First-principles data

* famatinite-type In3GaAs4 (I-42m), +3% uniaxial strain along [001], other dimensions held: mBJ calculated minimum direct energy gap 0.495 eV [experiment: unstrained In0.75Ga0.25As (alloy, F-43m): band gap 0.57 eV (12 K, band-to-band photoluminescence peak)]
* tetragonal Ga2ZnY3 (I4/mmm, no. 139), biaxially strained by -1.5% in the (001) plane: SevenNet-0 (machine-learned potential) E_strained − E_unstrained 2.169 meV atom⁻¹, mean in-plane stress (negative in compression) -0.988 GPa
* cubic HfSiO4 (F-43m, no. 216), uniaxial ε_[110] = +2.4%, ε⊥ = 0: GW (G0W0 from PBE) calculated minimum direct energy gap 6.983 eV
* hexagonal Mg3S2Te (P63mc, no. 186): SevenNet-0 (machine-learned potential) (remark: without LO-TO splitting) maximum zone-center phonon frequency (no LO-TO splitting) 343 cm-1